Within r2SCAN+U, rhombohedral Ni3 O6 Zn1 (space group R3) is found to have a ρ of 6.08 g/cm^3 and an energy relative to competing phases of 68 meV per atom. orthorhombic Ga1 Pd1 Y1 (space group Pnma) was studied in GGA-PBE, where its shear elastic modulus equals 25.4 GPa and its Young's modulus E equals 70 GPa. Within r²SCAN, orthorhombic Co1 Li1 O4 Si1 (space group Imma) is found to have a ρ of 4.37 g/cm^3, an energy relative to competing phases of 21 meV per atom and an energy of cohesion of 5.47 eV/atom. Sr2CuOsO6 (space group I4/m) was studied in r²SCAN, where its maximum magnetic moment on an individual atom equals 0.82 Bohr magnetons, its μ_0M_s equals 0.09 T, its magnitude of the spin polarization at the Fermi level equals 100 % and its ferromagnetic stabilization energy relative to the lowest competing magnetic order equals -20 meV per magnetic atom. Within r2SCAN+U with independent particles and HSE06's gap, at 589 nm, VO2 (space group P-62c) (gap: HSE06, wavelength: 589, thickness: 500) is found to have a real part of the refractive index at 589 nm (provided the direct gap exceeds the photon energy) of 2.08 and a birefringence at 589 nm (if below the direct band gap) of 0.099. Within r²SCAN, hexagonal C1 Ir1 V2 (space group P6₃/mmc) is found to have a volume per atom of 11.4 Å^3/atom. tetragonal Lu1 Na1 O4 Ti1 (space group P4/nmm) was studied in HSE, where its theoretical energy band gap equals 3.96 eV. Within spin-polarised G0W0 from r2SCAN, hematite (iron sesquioxide) (start: r²SCAN) is found to have an energy separation from the CBM up to the lowest empty d state in one-shot GW on r2SCAN of 0.00 eV. hexagonal Cs2 Mn1 O6 Te1 (space group P6̄m2) was studied in r2SCAN+U, where its volume per atom equals 18.7 Å^3/atom. TaI3Br (space group Cm) was studied in r2SCAN+rVV10, where its heat of formation equals -0.66 eV/atom. Within r²SCAN, NaZnAs (space group P63/mmc) is found to have a ρ of 4.17 g/cm^3, an energy relative to competing phases of -94 meV per atom and an energy of cohesion of 2.35 eV/atom. hexagonal B2 Os3 Sc1 (space group P6/mmm) was studied in r²SCAN, where its heat of formation equals -0.34 eV/atom. Within r²SCAN, Zr2Rh2In (space group P4/mbm) is found to have a volume per atom of 18.7 Å^3/atom. orthorhombic Al2 Li3 Na3 P4 (space group Pmm2) was studied in r²SCAN, where its volume per atom equals 17.9 Å^3/atom. rhombohedral Cs1 O2 Tl1 (space group R3̄m) was studied in PBEsol, quasi-harmonic to first order, where its average linear thermal expansion coefficient at 300 K (PBEsol) equals 18.3 10⁻⁶/K, its thermodynamic Gruneisen parameter γth from PBEsol at T = 300 K equals 2.00 and its αV BT (300 K, PBEsol) equals 4.20 MPa/K. Within HSE, orthorhombic Bi2 F1 N1 O1 (space group Pnma) is found to have a theoretical minimum vertical gap between the valence and conduction bands of 2.00 eV. Within r²SCAN, tetragonal Au1 F6 Li2 (space group P4₂/mnm) is found to have a volume per atom of 11.6 Å^3/atom. rhombohedral Mn1 S3 (space group R3̄) was studied in GGA-PBE, where its ρ equals 3.24 g/cm^3, its energy relative to competing phases equals 250 meV per atom and its energy of cohesion equals 3.45 eV/atom. hexagonal Ni1 Sc6 Te2 (space group P6̄2m) was studied in r²SCAN, where its volume per atom equals 21.6 Å^3/atom. Within r2SCAN+U fit to orders, Cs2AgFeF6 (space group Fm-3m) (transition: Néel) is found to have a θCW (fit to energies of magnetic configurations) of -29 K, a magnon bandwidth from energy mapping of 2 meV and a spin-wave velocity (total-energy mapping) of 1.4 km/s. tetragonal O4 Pd1 V1 (space group I4₁md) was studied in r2SCAN+rVV10, where its heat of formation equals -1.62 eV/atom. orthorhombic Cl2 Cr1 F1 (space group Immm) was studied in r2SCAN+U, where its theoretical energy band gap equals 2.48 eV. monoclinic B2 Bi1 La1 O6 (space group P2₁/m) was studied in GGA-PBE, where its ρ equals 6.20 g/cm^3, its energy relative to competing phases equals 26 meV per atom and its energy of cohesion equals 6.24 eV/atom. monoclinic As3 Cu6 Na1 (space group Cm) was studied in r²SCAN, where its net magnetic moment μ equals 0.00 μB per atom. Within r2SCAN+rVV10, rhombohedral K3 La1 P6 (space group R3̄c) is found to have a net magnetic moment μ of 0.00 μB per atom. Within diffusion Monte Carlo on cohesion (with LDA's fixed nodes, against r2SCAN), hexagonal Al₄SiC₄ is found to have a ΔE_coh (DMC − DFT) of 0.01 eV/atom. 9R-cesium nickel trifluoride was studied in r²SCAN, where its maximum magnetic moment on an individual atom equals 1.70 Bohr magnetons, its μ_0M_s equals 0.00 T and its ferromagnetic stabilization energy relative to the lowest competing magnetic order equals -29 meV per magnetic atom. As measured, CsNiF3 (P63/mmc) has an ordered moment of 2.26 μB (for Ni, neutron diffraction). As measured, CsNiF3 (phase not stated) has a saturation moment per atom of 0.12 μB (4.2 K, not the form ordering near 2.7 K). rhombohedral Mg6 Tb1 (space group R3̄m) was studied in GGA-PBE, where its shear elastic modulus equals 19 GPa and its Young's modulus E equals 48 GPa. Within r2SCAN+rVV10, hexagonal Cl1 O2 Pa1 (space group P6₃/mmc) is found to have a volume per atom of 16.9 Å^3/atom. CsCl-type thallous iodide was studied in HSE06+D3, where its heat of formation equals -0.67 eV/atom. When TlI (Cmcm) is measured, the formation enthalpy is -29.6 kcal/mol (single crystal, 298 K). Within diffusion Monte Carlo on cohesion (with LDA's fixed nodes), Be3P2 (space group I41/acd) is found to have an E_coh (DMC) of 3.65 eV/atom. Within r²SCAN, rhombohedral Cr2 Mn1 Ni1 O6 (space group R3) is found to have a volume per atom of 9.5 Å^3/atom.